Calculated properties

Formula; Symmetry; Theory; Remark; Result; lab value
La2SiO2; I4/mmm; DFT (r2SCAN); -; "largest atomic moment 0.56 μB; magnetisation 0.00 T; lead of parallel spins over the best other order -35 meV per magnetic atom"; -
FeCo3Ni3; R3m; DFT (r2SCAN); -; "largest atomic moment 2.86 μB; magnetisation 1.60 T; size of the spin polarisation at Fermi level 70 %; lead of parallel spins over the best other order 17 meV per magnetic atom"; -
ZnCoFe4O8; R3m; hybrid DFT (HSE06); the magnetic order is undecided; "largest atomic moment 4.00 μB; magnetisation 1.02 T; lead of parallel spins over the best other order -117 meV per magnetic atom"; Co0.5Zn0.5Fe2O4 (alloy, Fd-3m): saturation moment per atom = 0.8286 μB (nanostructure, 4 K, VSM to 10 T)
TiMo3Mn2B4; Amm2; DFT (r2SCAN); -; "largest atomic moment 2.64 μB; magnetisation 0.00 T; size of the spin polarisation at Fermi level 0.00 %; lead of parallel spins over the best other order -5 meV per magnetic atom"; -
Fe9O10; P-1; r²SCAN+U; -; "largest atomic moment 3.90 μB; magnetisation 0.00 T; lead of parallel spins over the best other order -67 meV per magnetic atom"; Fe0.9O (alloy, Fm-3m): saturation magnetisation = 0.276 T (low temperature, anomalous ferromagnetic-like off-stoichiometric sputtered film, antiferromagnetic in bulk, SQUID magnetometry)
AgCuFeO4; C2/m; r²SCAN+U; -; "largest atomic moment 3.39 μB; magnetisation 0.00 T; lead of parallel spins over the best other order -98 meV per magnetic atom"; -
Co2GaAl; Fm-3m; DFT (r2SCAN); -; "largest atomic moment 0.70 μB; magnetisation 0.00 T; size of the spin polarisation at Fermi level 0.00 %; lead of parallel spins over the best other order -33 meV per magnetic atom"; -
NiVO4; C2/c; r²SCAN+U; the magnetic order is undecided; "largest atomic moment 1.07 μB; magnetisation 0.17 T; lead of parallel spins over the best other order 0.6 meV per magnetic atom"; -